r²SCAN gives CaO8P2Zr (C2/m) (on the lattice of SrZrP2O8) a lowest optical phonon frequency at Γ (imaginary shown as negative) of 46.24 cm^-1, an orientationally averaged electronic relative permittivity ε_r,∞ of 2.902 and an orientationally averaged refractive index in the long-wavelength limit of 1.704. r²SCAN gives Be3HgS2Se2 (Fmm2) a volume of 18 A^3/atom. r²SCAN gives BHfNaO4 (I-4) (on the lattice of NaBTiO4) (remark: without LO-TO splitting) a highest Γ-point phonon frequency of 952 cm^-1. GGA-PBEsol predicts that Al3As3InSb (P3m1) has a hole eff. mass (directional harmonic avg.) of 0.195 m_e, a G_Hill of 31.36 GPa, an aggregate Young's modulus Y (VRH) of 80.50 GPa, an elastic stiffness c11 of 107.5 GPa and an elastic stiffness c12 of 43.00 GPa. r²SCAN gives Sc4Se5Te (C2) a volume of 25 A^3/atom. PET-OMAD-S (machine-learned potential) predicts that Ag2Zn2In2Te3Se3 (P1) has a compression modulus of 48 GPa. Stillinger-Weber (force field) gives ZnS (Pmmn) a volume of 24 A^3/atom. Experimentally, ZnS (4-layer polytype, P63mc) has a volume of 19.81 Å³/atom (diffraction). r2SCAN+D3(BJ)-ATM predicts that Ba3OSe4Si (R3m) has an electron band mass of 0.69 m_e. LDA gives CoIn3Ni2 (Cmmm) (on the lattice of Ni2AuIn3) a density of states N(E) averaged over approximately E_F ± 0.2 eV of 1.084 states/eV per atom, a spin polarization near the Fermi level of -40.75 % and a maximum local spin moment of 0.609 Bohr magnetons. PET-OMAD-S (machine-learned potential) gives AgIn2Sr (R3m) a volume of 28 A^3/atom. rVV10 gives BrCl2OV (C2/m) (remark: doubtful) a hole eff. mass (directional harmonic avg.) of 1.229 m_e. MACE-MPA-0 (machine-learned potential) gives AgAl8CuW2 (P312) a volume of 15 A^3/atom.